crystal	space group	functional	result	observed
NiPd2	I4/mcm	GGA-PBE	theoretical density 10.49 g/cm^3; formation energy ΔE$_{cp}$ relative to the most competing phases 90 meV atom⁻¹; atomization energy per atom 3.97 eV per atom; D(E$_{F}$) 1.74 per eV per atom	-
MoAl$_{5}$B$_{2}$C$_{2}$	P3m1, No. 156	r²SCAN	shear modulus of elasticity 120 GPa; Young's modulus of elasticity 289 GPa	-
LuIr$_{4}$B$_{4}$	P4$_{2}$/n, No. 86	r²SCAN	V/N 12.6 A^3/atom	-
FeCo$_{3}$P$_{4}$	Pmc2$_{1}$, No. 26	r²SCAN	theoretical density 6.60 g/cm^3; formation energy ΔE$_{cp}$ relative to the most competing phases -7 meV atom⁻¹; atomization energy per atom 4.55 eV per atom; D(E$_{F}$) 0.27 per eV per atom	-
Rb2CrMoCl6	C2/c	r2SCAN+U+rVV10	theoretical density 3.22 g/cm^3; formation energy ΔE$_{cp}$ relative to the most competing phases 69 meV atom⁻¹	-
CsNbI$_{4}$Cl$_{2}$	Cm, No. 8	HSEsol	E$_{form}$ -1.06 eV per atom	-
Cs$_{2}$Ti$_{2}$O$_{5}$	C2/m, No. 12	r²SCAN	V/N 18.0 A^3/atom	-
CsNaTiS$_{3}$	Cmcm, No. 63	r2SCAN+rVV10	first-step O$_{2}$ uptake by mass 5.3 %	-
PbS	P4/nmm, No. 129	HSE06	theoretical VBM–CBM gap 1.11 eV	PbS (phase not stated): band gap = 0.41 eV (direct, bulk)
SiAsH	R3, No. 146	r²SCAN	E$_{form}$ -0.04 eV per atom	-
Mn$_{2}$FeCl$_{6}$	P$\bar{3}$1m, No. 162	r2SCAN+U	current spin polarization along the optimal direction 0.0 %; largest altermagnetic splitting between spin-up and spin-down bands 0.00 eV; mean altermagnetic band splitting 0.000 eV	-
Co$_{2}$Cl$_{5}$	C2/m, No. 12	r2SCAN+U+rVV10	E$_{form}$ -0.83 eV per atom	-
LaPtAlSi$_{2}$	I4mm, No. 107	r²SCAN	total magnetic moment per atom 0.00 μB/atom	-
TlVI$_{3}$	P6$_{3}$/mmc, No. 194	r2SCAN+rVV10	current spin polarization along the optimal direction 0.0 %; largest altermagnetic splitting between spin-up and spin-down bands 0.00 eV; mean altermagnetic band splitting 0.000 eV; energy of the lowest non-altermagnetic order relative to the lowest altermagnetic order -3.0 meV per magnetic atom	-
VRu$_{3}$IrBe$_{3}$	R$\bar{3}$m, No. 166	r²SCAN	theoretical density 10.38 g/cm^3; atomization energy per atom 5.61 eV per atom; D(E$_{F}$) 0.65 per eV per atom	-
LiMnTc$_{2}$O$_{6}$	R3, No. 146	r2SCAN+U	max. atomic moment 3.88 Bohr magnetons; magnetisation μ$_{0M}$ 0.45 T; absolute spin polarisation at the Fermi level 100 %	-
Cs2CrBr4	I4/mmm	r2SCAN+U	E$_{form}$ -1.59 eV per atom	-
LiFeF4	Cmmm	HSE06	theoretical minimum direct band gap 4.81 eV; theoretical density 3.46 g/cm^3	-
Cs2NaBiCl6	Fm-3m	GGA-PBE	V/N 33.8 A^3/atom	volume = 31.87 Å³/atom (298 K, diffraction)
Ca$_{3}$S$_{2}$Br$_{2}$	R$\bar{3}$m, No. 166	HSE06	theoretical VBM–CBM gap 4.09 eV	-
CsCuCdTe$_{2}$	I$\bar{4}$m2, No. 119	r²SCAN	E$_{form}$ -0.66 eV per atom	-
NiMo$_{2}$O$_{6}$	Pnnm, No. 58	PBEsol+DMFT at 600 K, paramagnetic	largest DMFT instantaneous on-site magnetic moment (z component) 1.87 Bohr magnetons; maximum single-axis long-lived local moment of the paramagnetic phase from DMFT 1.8 Bohr magnetons	-
Hf2TaNi4	I4/mmm	r²SCAN	max. atomic moment 0.17 Bohr magnetons; magnetisation μ$_{0M}$ 0.00 T; absolute spin polarisation at the Fermi level 0.0 %; energetic preference for ferromagnetism over the lowest-lying alternative ordering -1.5 meV per magnetic atom	-
Hf$_{3}$Ga$_{2}$	P4/mbm, No. 127	r²SCAN	max. atomic moment 0.13 Bohr magnetons; magnetisation μ$_{0M}$ 0.06 T; absolute spin polarisation at the Fermi level 15 %; energetic preference for ferromagnetism over the lowest-lying alternative ordering 1 meV per magnetic atom	-
CaAs$_{2}$O$_{6}$	P$\bar{3}$1m, No. 162	r2SCAN+rVV10	theoretical density 4.64 g/cm^3; formation energy ΔE$_{cp}$ relative to the most competing phases -84 meV atom⁻¹; atomization energy per atom 4.82 eV per atom	-
MnPO$_{4}$	C2/c, No. 15	r2SCAN+U	V/N 11.0 A^3/atom	-
Sr2PN3	Cm	HSE06	V/N 14.6 A^3/atom	-
Ti$_{3}$B$_{4}$O	R$\bar{3}$m, No. 166	r²SCAN	total magnetic moment per atom 0.00 μB/atom	-
Rb2V2OS2	I4/mmm	r²SCAN	E$_{form}$ -1.50 eV per atom	-
Mn$_{7}$WO$_{12}$	Im$\bar{3}$, No. 204	r²SCAN	E$_{form}$ -1.75 eV per atom	-
NaAsSe2	Cc	rev-vdW-DF2	theoretical density 4.08 g/cm^3; formation energy ΔE$_{cp}$ relative to the most competing phases -21 meV atom⁻¹	-
ZrGa$_{3}$	P6$_{3}$/mmc, No. 194	r²SCAN	total magnetic moment per atom 0.00 μB/atom	-